{"compound": "trigonal La3In2Ga", "space_group": "P-3m1", "system": "+1.6% biaxial strain parallel to (11-20)", "method": "r2SCAN", "density of states within about 0.2 eV of the Fermi level [states/eV per atom]": 0.481, "energy relative to the unstrained cell [meV/atom]": 5.031, "mean in-plane stress, positive in tension [GPa]": 1.617}
{"compound": "orthorhombic RuCu2Al4", "space_group": "Cmmm", "method": "BEEF-vdW", "density of states within about 0.2 eV of the Fermi level [states/eV per atom]": 0.301, "shear modulus (Hill average) [GPa]": 74.00, "Young's modulus (Hill average) [GPa]": 185.7, "Poisson's ratio (Hill average)": 0.255, "longitudinal speed of sound in a polycrystal [km/s]": 6.450, "transverse speed of sound in a polycrystal [km/s]": 3.700}
{"compound": "tetragonal AlNb4Mo5", "space_group": "P4/mmm", "method": "PBEsol", "density of states within about 0.2 eV of the Fermi level [states/eV per atom]": 0.939}
{"compound": "trigonal Co3Pt2Ni", "space_group": "P3m1", "system": "in the Ru3Pt2Ni lattice", "method": "OFR2", "density of states within about 0.2 eV of the Fermi level [states/eV per atom]": 0.994, "spin polarisation near the Fermi level [%]": -63.88, "largest spin moment on one atom [μB]": 2.063}
{"compound": "Ba2CuPd3Zn4", "space_group": "C222", "method": "AM05", "density of states within about 0.2 eV of the Fermi level [states/eV per atom]": 0.458}
{"compound": "trigonal ordered Sr0.5Ca0.5CuAs", "space_group": "P-3m1", "method": "rMS-RPBEl", "density of states within about 0.2 eV of the Fermi level [states/eV per atom]": 0.094}
{"compound": "rhombohedral In2NP", "space_group": "R3m", "system": "at 8 GPa", "method": "vdW-DF3-opt2", "density of states within about 0.2 eV of the Fermi level [states/eV per atom]": 0.128}
{"compound": "hexagonal CoB", "space_group": "P63/mmc", "method": "PBEsol", "density of states within about 0.2 eV of the Fermi level [states/eV per atom]": 0.196, "mean Fermi velocity [10⁵ m/s]": 5.336}
{"compound": "2H-TaSe2", "space_group": "P63/mmc", "system": "[11-20] axis strained uniaxially by -2%", "method": "r2SCAN+D3(BJ)", "density of states within about 0.2 eV of the Fermi level [states/eV per atom]": 0.768, "energy relative to the unstrained cell [meV/atom]": 4.228, "uniaxial stress, positive in tension [GPa]": -3.173}
{"compound": "monoclinic Pb2HgSnTeSe3", "space_group": "Pm", "system": "at 6 GPa", "method": "mBEEF", "density of states within about 0.2 eV of the Fermi level [states/eV per atom]": 0.182}
{"compound": "SnReMoS6", "space_group": "P3m1", "method": "HSE06", "density of states within about 0.2 eV of the Fermi level [states/eV per atom]": 0.120, "spin polarisation near the Fermi level [%]": 18.33, "largest spin moment on one atom [μB]": 0.754}
{"compound": "pyrolusite (MnO2)", "method": "BEEF-vdW", "density of states within about 0.2 eV of the Fermi level [states/eV per atom]": 0.146, "largest spin moment on one atom [μB]": 2.541, "observed": "ordered moment 2.34 μB (rutile, for Mn, neutron scattering)"}
{"compound": "orthorhombic Pt2FeCo", "space_group": "Imm2", "method": "HSE06", "density of states within about 0.2 eV of the Fermi level [states/eV per atom]": 0.420, "spin polarisation near the Fermi level [%]": -39.35, "largest spin moment on one atom [μB]": 3.453}
{"compound": "tetragonal FePt6Ni", "space_group": "P4/mmm", "method": "WC", "density of states within about 0.2 eV of the Fermi level [states/eV per atom]": 1.119, "largest spin moment on one atom [μB]": 3.170}
{"compound": "orthorhombic Ti2Cu3Ni", "space_group": "Cmmm", "system": "in the Ti2Cu3Al lattice", "method": "r2SCAN", "density of states within about 0.2 eV of the Fermi level [states/eV per atom]": 0.745, "spin polarisation near the Fermi level [%]": 13.17, "largest spin moment on one atom [μB]": 0.792}
{"compound": "hexagonal Zr2FeAs2", "space_group": "P63/mmc", "method": "revTPSS", "density of states within about 0.2 eV of the Fermi level [states/eV per atom]": 0.511}
{"compound": "tetragonal IrAl8", "space_group": "I4/mmm", "system": "-2.25% biaxial strain parallel to (110)", "method": "SCAN", "density of states within about 0.2 eV of the Fermi level [states/eV per atom]": 0.405}
{"compound": "epsilon-TaN", "space_group": "P-62m", "method": "TPSS", "density of states within about 0.2 eV of the Fermi level [states/eV per atom]": 0.096, "energy relative to the WC type structure [meV/atom]": 7.040}
{"compound": "tetragonal SrRhIrGe2", "space_group": "I-4m2", "method": "HSE12", "density of states within about 0.2 eV of the Fermi level [states/eV per atom]": 0.177}
{"compound": "rhombohedral LaAuCu2", "space_group": "R3m", "method": "HLE17", "density of states within about 0.2 eV of the Fermi level [states/eV per atom]": 1.336, "mean Fermi velocity [10⁵ m/s]": 1.780}
{"compound": "Sc4W3S", "space_group": "Cmmm", "method": "HISS", "density of states within about 0.2 eV of the Fermi level [states/eV per atom]": 0.380}
{"compound": "tetragonal Nb2Mo5", "space_group": "I4/mmm", "system": "[110] axis strained uniaxially by +0.8%", "method": "r2SCAN", "density of states within about 0.2 eV of the Fermi level [states/eV per atom]": 0.508, "energy relative to the unstrained cell [meV/atom]": 0.758, "uniaxial stress, positive in tension [GPa]": 1.836}
{"compound": "monoclinic ordered Cs0.5Rb1.5CuSn", "space_group": "Pm", "system": "+0.5% biaxial strain parallel to (010)", "method": "r2SCAN", "density of states within about 0.2 eV of the Fermi level [states/eV per atom]": 0.681, "energy relative to the unstrained cell [meV/atom]": 0.119, "mean in-plane stress, positive in tension [GPa]": 0.136}
{"compound": "orthorhombic SnPd", "method": "PBEsol", "density of states within about 0.2 eV of the Fermi level [states/eV per atom]": 0.234}
{"compound": "tetragonal CoPt2Zn", "space_group": "P4mm", "method": "LDA", "density of states within about 0.2 eV of the Fermi level [states/eV per atom]": 0.800, "mean Fermi velocity [10⁵ m/s]": 3.622, "spin polarisation near the Fermi level [%]": -50.84, "largest spin moment on one atom [μB]": 1.492, "magnetocrystalline anisotropy (positive for an easy axis) [meV/atom]": 0.447, "magnetocrystalline anisotropy per volume (positive for an easy axis) [MJ/m³]": 5.485}
{"compound": "B2 PdIn", "method": "PBEsol+SOC", "density of states within about 0.2 eV of the Fermi level [states/eV per atom]": 0.347, "mean Fermi velocity [10⁵ m/s]": 9.999}
{"compound": "monoclinic ordered Ga2Se2Te0.5S0.5", "space_group": "C2/m", "method": "rev-vdW-DF2", "density of states within about 0.2 eV of the Fermi level [states/eV per atom]": 0.173}
{"compound": "hexagonal Zr2Ir2SnAl", "space_group": "P-6m2", "method": "AM05", "density of states within about 0.2 eV of the Fermi level [states/eV per atom]": 0.599}
{"compound": "Mg2Sc2Pt3", "space_group": "R-3m", "system": "+3% biaxial strain in the (0001) plane", "method": "HSE06", "density of states within about 0.2 eV of the Fermi level [states/eV per atom]": 0.469}
{"compound": "hexagonal La3Pt2CuIn3", "space_group": "P-62m", "system": "applied [0001]–[1-100] shear of +1.5%", "method": "GAM", "density of states within about 0.2 eV of the Fermi level [states/eV per atom]": 0.635, "energy relative to the unstrained cell [meV/atom]": -16.96, "shear stress [GPa]": 0.780}
{"compound": "tetragonal PtPd8", "space_group": "I4/mmm", "method": "SOGGA11", "density of states within about 0.2 eV of the Fermi level [states/eV per atom]": 2.188}
{"compound": "ScZr7", "space_group": "Immm", "method": "r2SCAN", "density of states within about 0.2 eV of the Fermi level [states/eV per atom]": 0.658}